Formula & Symmetry & System & experiment & Method & Remark & Result \\
\hline
(11$\bar{2}$0) O3-type NaCrS$_2$ surface & - & 7.1 Å slab & - & r2SCAN+rVV10 & - & maximum local spin moment 2.840 μ_B \\
Sc$_2$PbSnO$_6$ & R3 & Ti atom occupying a Sc lattice site (TiSc) (site 1 of 2), site fraction 1/6 & - & PBEsol & doubtful & maximum local spin moment 0.331 μ_B \\
Na$_2$Li$_4$MnCl$_8$ & I4/mmm & - & - & LDA & - & maximum local spin moment 4.518 μ_B; mixing enthalpy with respect to Fm$\bar{3}$m Na$_6$MnCl$_8$ and Fm$\bar{3}$m Li$_6$MnCl$_8$ 26.23 meV per atom \\
(001) VCr$_2$O$_6$ surface & P4$_2$/mnm & 12.8 Å slab & - & RPBE & - & maximum local spin moment 2.285 μ_B \\
stishovite (SiO$_2$) & - & N atom occupying an O lattice site (NO), 12.5% N doping, +1% biaxial strain in the (001) plane & - & PBEsol & doubtful & maximum local spin moment 0.546 μ_B \\
Sr$_2$MnO$_4$ & I4/mmm & - & ordered moment 2.42 μB (K2NiF4 type, for Mn, along c, neutron diffraction) & revTPSS & - & maximum local spin moment 2.627 μ_B \\
CrF$_3$ & R$\bar{3}$c & - & ordered moment 3 μB (rhombohedral VF3 type, for Cr, neutron diffraction) & optB88-vdW & - & maximum local spin moment 2.735 μ_B \\
CuCrS$_2$ & R3m & - & ordered moment 2.37 μB (for Cr, by neutron diffraction) & r²SCAN & - & maximum local spin moment 2.759 μ_B \\
pseudobrookite-type Ti$_3$O$_5$ & - & - & - & HSE06 & - & maximum local spin moment 0.641 μ_B \\
ordered Mg$_{0.4}$Zn$_{0.6}$O & Imm2 & N atom occupying an O lattice site (NO) (next to 3 Mg and 1 Zn), 20% N doping & - & r²SCAN & doubtful & maximum local spin moment 0.591 μ_B \\
CrBr$_2$ & C2/m & - & - & HSE06 & not the ground state & maximum local spin moment 3.796 μ_B \\
ordered AlP$_{0.5}$As$_{0.5}$ & P3m1 & neutral As vacancy (VAs), biaxial ε$_∥$ = +1.2% on (0001), 36 atoms/cell & - & r²SCAN & - & maximum local spin moment 0.065 μ_B \\
CrSiTe$_3$ & R$\bar{3}$ & two-dimensional (2D) nanosheet, 2 monolayers & - & rVV10 & - & maximum local spin moment 3.003 μ_B \\
S3 Se1 V1 W1 & P3m1, trigonal & - & - & HSE03 & - & maximum local spin moment 0.998 μ_B \\
(100) GdNiSi surface & P4/nmm & 6.0 Å slab & - & PBEsol & - & maximum local spin moment 6.847 μ_B \\
Mg$_4$TiSiO$_8$ & P3m1 & F atom occupying an O lattice site (FO) (site 1 of 4), 6.25% F doping & - & PBEsol & - & maximum local spin moment 0.615 μ_B \\
Mn$_2$V$_2$O$_7$ & C2/m & - & Mn2V2O7 (alpha, triclinic, P-1): ordered moment 5.19 μB (single crystal, for Mn, 4 K, single-crystal neutron diffraction refinement) & AM05 & - & maximum local spin moment 4.211 μ_B \\
(11$\bar{2}$0) MnCdPI surface & P3m1 & 3.9 Å slab & - & PBE & - & maximum local spin moment 4.122 μ_B \\
VOCl & - & sheet & - & HSE06 & - & maximum local spin moment 1.863 μ_B \\
MnZnBr$_4$ & P2/m & two-dimensional (2D) nanosheet, 2 monolayers & - & LDA (VWN) & - & maximum local spin moment 4.407 μ_B \\
MgFeF$_4$ & - & (100) surface slab, thickness ≈ 10 Å, indexed as {110} in the underlying tetragonal cell, H substituted for the outermost F & - & PBEsol & - & maximum local spin moment 3.459 μ_B \\
ScInN2 & R-3m & neutral In vacancy, 28-atom cell & - & mBJ & - & maximum local spin moment 0.382 μ_B \\
Cr2S3 & R-3 & - & ordered moment 1.82 μB (β, for Cr, 4.2 K, Cr III site) & PBE & - & maximum local spin moment 2.381 μ_B \\
Zr$_2$TiSe$_6$ & - & neutral Ti vacancy (VTi) in a sheet, 36 atoms/cell & - & HSE06 & - & maximum local spin moment 0.000 μ_B \\